Task: estimate the PBEsol result for hcp Hf (ε_biax = +2% in the (0001) plane).
Answer: intrinsic resistivity at 300 K 31.4 μΩ-cm
In the lab, unstrained Hf (P63/mmc) shows a resistivity of 32.2 μΩ cm (293 K).

Q: What does PBEsol give for cubic TiC (+1.6% biaxial strain in (001), no Poisson relaxation)?
A: The intrinsic resistivity at 300 K is 14.4 μΩ-cm.
Measurements on unstrained TiC (face centered cubic, Fm-3m) find a resistivity of 60 μΩ cm (293 K).

Q: What does r2SCAN give for β-LiAl (uniaxial strain ε = -2% along [110]) (remark: doubtful: the k-mesh, or the interpolation on it, may be too coarse)?
A: The intrinsic resistivity at 300 K is 36.2 μΩ-cm.
When unstrained LiAl (Fd-3m) is measured, the resistivity is 27 μΩ cm (295 K).

Q: What does PBEsol give for B1 TaC (external pressure of 12 GPa)?
A: The intrinsic resistivity at 300 K is 12.6 μΩ-cm.
Experiment gives TaC (Fm-3m) at ambient pressure a resistivity of 25 μΩ cm (298 K).

Task: estimate the PBEsol result for 4H-Ag (relaxed from P63/mmc).
Answer: intrinsic resistivity at 300 K 1.9 μΩ-cm
When Ag (Fm-3m) is measured, the resistivity is 1.59 μΩ cm (bulk).

Task: estimate the r2SCAN result for Pt (external pressure of 20 GPa).
Answer: intrinsic resistivity at 300 K 7.1 μΩ-cm
When Pt (Fm-3m) at ambient pressure is measured, the resistivity is 10.5 μΩ cm (polycrystal, 293 K, handbook value).

Q: What does PBEsol give for rock-salt LaS (-2.4% biaxial strain in (001), no Poisson relaxation)?
A: The intrinsic resistivity at 300 K is 12.5 μΩ-cm.
In the lab, unstrained LaS (Fm-3m) shows a resistivity of 25 μΩ cm (295 K).

Q: What does r2SCAN give for AlB2-type YB2?
A: The intrinsic resistivity at 300 K is 14.6 μΩ-cm.
In experiments on YB2 (P6/mmm), the resistivity is 39 μΩ cm (298 K).

Q: What does PBEsol give for HfZr2CN2 (#156)?
A: The intrinsic resistivity at 300 K is 13.7 μΩ-cm.

Task: estimate the PBEsol result for fluorite-type AuGa2 (ε_biax = -1.5% in the (001) plane).
Answer: intrinsic resistivity at 300 K 9.4 μΩ-cm
Experimentally, unstrained AuGa2 (Fm-3m) has a resistivity of 13 μΩ cm (295 K, quoted from Jan et al.).

Task: estimate the PBEsol result for C15 ZrZn2 (Fd-3m) (-3% uniaxial strain along [001], other dimensions held).
Answer: intrinsic resistivity at 300 K 64.0 μΩ-cm

Q: What does PBEsol give for Ta3HfC4 (#221) (with the lattice vectors of Ta3TiC4)?
A: The intrinsic resistivity at 300 K is 12.9 μΩ-cm.